Computed values

compound	symmetry	case	method	remark	result	measured
BiNi2InO6	R3, No. 146	-	DFT-r2SCAN	-	shear modulus 73 GPa; Young's modulus 190 GPa	-
BeTe	F-43m	-	r²SCAN's harmonic phonons	-	zero-point shift of the gap at a fixed lattice, with r2SCAN's phonons -101 meV; shift of the gap at 300 K at a fixed lattice, with r2SCAN's phonons -154 meV	-
Ca3V2O8	C2/m	-	r²SCAN+rVV10	-	density 3.53 g/cm³; energy above competing phases -10 meV/atom; cohesive energy 6.15 eV/atom	Ca3V2O8 (II, trigonal, R3c): density = 3.177 g/cm³ (X-ray)
AgAuTe4	P2/c	-	DFT-r2SCAN	only rough, in a semimetal	ratio of the second-greatest to the greatest of the three principal plasma energies 0.97	-
BiTaO4	Pnna	-	r²SCANh	-	volume 13.8 Å³ per atom	volume = 13.72 Å³/atom (diffraction)
zircon-type LuVO4	-	-	r²SCAN+D4	-	largest acousto-optic figure of merit for longitudinal sound 3.42 10⁻¹⁵ s³/kg; largest Brillouin figure n⁷p²/ρv 207.2 10⁻⁹ m² s/kg; change of the mean refractive index with pressure 3.31 10⁻³ per GPa; largest stress-optic coefficient 13.1 per TPa	-
LiZrGe	P4/nmm, No. 129	-	r²SCAN+D4	-	highest plasma frequency of any direction 4.24 eV; resistivity times mean free path 16.1 10⁻¹⁶ Ω m²; resistivity times mean free path, along the best axis 14.6 10⁻¹⁶ Ω m²; resistivity times mean free path, along the worst axis 20.4 10⁻¹⁶ Ω m²	-
Ca2LaN	R-3m, No. 166	-	DFT-r2SCAN	-	energy of formation -0.68 eV per atom	-
CuAlSeS	I212121, No. 24	-	DFT-HSE06	-	calculated least direct gap 2.64 eV	-
YSc2O4	Cmcm, No. 63	-	DFT-r2SCAN	-	calculated band gap 0.00 eV	-
Ag2CdSiTe3S	Cm, No. 8	-	HSE06 with independent particles, at long wavelengths	-	long-wave birefringence by independent particles on HSE06's bands 0.113; long-wave refractive index by independent particles on HSE06's bands 2.71	-
BiGaO3	Pcca, No. 54	-	G₀W₀@r²SCAN (with r²SCAN's spin-orbit coupling added)	-	calculated excess of the least direct gap over the band gap by G0W0 with spin-orbit coupling 0.08 eV	-
HfZr3O	Pm-3m, No. 221	-	DFT-PBEsol	-	net moment 0.00 μB per atom	-
Co2GeAs	P21/c, No. 14	-	DFT-PBEsol	-	density 8.65 g/cm³; energy above competing phases -21 meV/atom; states at Fermi level 0.22 per eV per atom	-
Al8BC5	Cm, No. 8	-	r²SCAN+rVV10	-	calculated band gap 0.00 eV	-
elpasolite K2NaScF6	-	-	a learned potential, harmonic, on a structure that the potential relaxed and DFT didn't	-	lowest optical phonon at Γ (negative if imaginary) by a learned potential -75 cm⁻¹; highest phonon at Γ without the LO shift by a learned potential 552 cm⁻¹; lowest phonon among the waves that double the cell (negative if imaginary) by a learned potential -72 cm⁻¹; most imaginary phonon (negative, or 0 if there is none) by a learned potential -75 cm⁻¹; top of the phonon spectrum by a learned potential 599 cm⁻¹; frequency of the octahedra's tilt (negative if imaginary) by a learned potential -75 cm⁻¹	-
Dion–Jacobson RbSr2Nb3O10	-	-	DFT-r2SCAN	-	energy of formation -3.06 eV per atom	-
Ni3PtSi4	P21/m, No. 11	-	isotropic Eliashberg theory in r²SCAN	-	superconducting temperature by isotropic Eliashberg theory 0.0 K	-
Li2Mg2Si5O13	P-1, No. 2	-	DD-r²SCANH	-	calculated band gap 8.88 eV	-
ordered MgSe0.2S0.8	I4/mmm, No. 139	-	DFT-HSE06	-	calculated least direct gap 3.66 eV; calculated band gap with spin-orbit coupling 3.43 eV	-
La3GaSe6	Cmc21, No. 36	-	r²SCAN+rVV10	-	net moment 0.00 μB per atom	-
MgGa2GeN4	I-42m, No. 121	-	DFT-r2SCAN	-	density 5.25 g/cm³; energy above competing phases 23 meV/atom; cohesive energy 4.45 eV/atom	-
Ti5Al2Sn	I4/mmm, No. 139	-	DFT-r2SCAN	-	spin polarisation of the current, negative for the minority spin 0.00 %; lowest plasma frequency of any direction 2.08 eV; highest plasma frequency of any direction 2.89 eV; resistivity times mean free path 19.1 10⁻¹⁶ Ω m²; resistivity times mean free path, along the best axis 16.2 10⁻¹⁶ Ω m²; resistivity times mean free path, along the worst axis 29.4 10⁻¹⁶ Ω m²	-
Ga2S3	P-3m1	-	HSE06+D3	-	calculated band gap 2.57 eV	Ga2S3 (Cc): band gap = 3.2 eV
AgMg2AlS4	I-42m, No. 121	-	BSE on r²SCAN	-	linear dichroism of the S K edge 0.06 Mb; depth of the S K edge's first peak under the conduction band by the Bethe-Salpeter equation -0.6 eV	-
Rb2SiP2	Ibam, No. 72	-	Boltzmann equation in r²SCAN+rVV10	-	share of the lattice thermal conductivity that is tunnelling between modes at 300 K by the Boltzmann equation in r2SCAN 4.05 %; ratio of the best direction's lattice thermal conductivity to the worst's at 300 K by the Boltzmann equation in r2SCAN 5.09; lattice thermal conductivity in its worst direction at 300 K by the Boltzmann equation in r2SCAN 0.96 W/(m K); mean width of the phonons, as a share of their frequency, at 300 K by the Boltzmann equation in r2SCAN 2.38 %; mean lattice thermal conductivity in r2SCAN with dispersion forces at 300 K 2.38 W/(m K)	-
Ti2C	Fd-3m, No. 227	(100) facet	DFT-r2SCAN	-	surface energy 2.06 J/m²	-
K2Ca4Si8O21	P-1	-	DFT-r2SCAN	-	Debye mean of the sound speeds 4.28 km/s; highest sound speed in any direction 7.62 km/s; lowest sound speed in any direction 3.42 km/s; acoustic impedance of a polycrystal 18.7 MRayl; least lattice thermal conductivity at 300 K by Cahill's model 1.16 W/(m K)	-
CuAlGeS4	I-4, No. 82	-	DFT-HSE06	-	calculated band gap 2.92 eV	-
BaSrCoN2	C2/m	-	DFT-HSE06	-	calculated band gap 1.55 eV	-
perovskite PrGaO3	-	-	r²SCANh	-	density 7.40 g/cm³; energy above competing phases -13 meV/atom	density = 7.399 g/cm³ (perovskite, from unit-cell volume)
TcIr3	P63/mmc, No. 194	-	DFT-r2SCAN	-	volume 14.1 Å³ per atom	-